DFT results

Y2ZrO4S (R-3m) / r2SCAN meta-GGA / shear modulus: 79 GPa / E-modulus: 203 GPa
MgAl2O4 spinel (Fd-3m) / HSE06 hybrid DFT / calculated E<sub>g</sub>^dir: 7.25 eV
RbCd4As3 (P4/mmm) / HSE06 hybrid DFT / bulk modulus calculated with the HSE06 hybrid functional: 28 GPa / elastic shear modulus μ at the HSE06 level: 11 GPa / HSE06 Young's modulus: 30 GPa
PdNiCs<sub>2</sub>Cl<sub>6</sub> (Fm-3m) / r2SCAN+U / volume: 25.1 Å3/atom
CaB<sub>2</sub>Se<sub>4</sub> (Cccm) / r2SCAN+rVV10 / calculated E<sub>g</sub>^dir: 1.68 eV
FeMnCu<sub>2</sub>S<sub>4</sub> (Pmn2<sub>1</sub>) / r2SCAN meta-GGA / ρ: 4.07 g/cc / cohesive energy (E<sub>coh</sub>): 4.02 eV per atom / DOS(E<sub>F</sub>): 0.352 per eV per atom
V3O5(OH) (Cm) / r2SCAN+U+rVV10 / maximum local moment m<sub>max</sub>: 1.40 μ_B / J<sub>s</sub>: 0.49 T / energy gain of the FM state over the most stable alternative spin configuration: 3.9 meV per magnetic atom
Mn<sub>2</sub>CuNaO<sub>6</sub> (Cmcm) / r2SCAN+rVV10 / enthalpy of formation: -1.73 eV per atom
Li4CuF7 (F-43m) / r2SCAN meta-GGA / enthalpy of formation: -2.64 eV per atom
Pt<sub>3</sub>La<sub>3</sub>As<sub>2</sub>P (P-3m1) / r2SCAN meta-GGA / volume: 22.1 Å3/atom
selenium(IV) oxide (Pbcm) / r2SCAN+rVV10 / volume: 13.9 Å3/atom [experimental value: SeO2 (P42/mbc): volume = 14.58 Å³/atom (139 K, diffraction)]
BaNi3As3 (Pm-3n) / r2SCAN meta-GGA / enthalpy of formation: -0.56 eV per atom
PtNi<sub>2</sub>O<sub>4</sub> (Cmmm), double counting: following, kelvin: 600 / PBEsol+DMFT at 600 K, paramagnetic / gap in the paramagnetic DMFT spectral function: 2.4 eV / largest dynamically screened local magnetic moment along a single axis in the paramagnetic phase (DMFT): 1.9 μ_B / largest DMFT instantaneous on-site magnetic moment (z component): 1.92 μ_B
U<sub>2</sub>CaN<sub>4</sub> (P4/mmm) / r2SCAN meta-GGA / maximum local moment m<sub>max</sub>: 0.85 μ_B / J<sub>s</sub>: 0.00 T / energy gain of the FM state over the most stable alternative spin configuration: -111 meV per magnetic atom
Co<sub>2</sub>FeB (Cmcm) / GGA-PBE / calculated bandgap energy: 0.00 eV
L10 AuFe / r2SCAN meta-GGA / shear modulus: 50 GPa / E-modulus: 135 GPa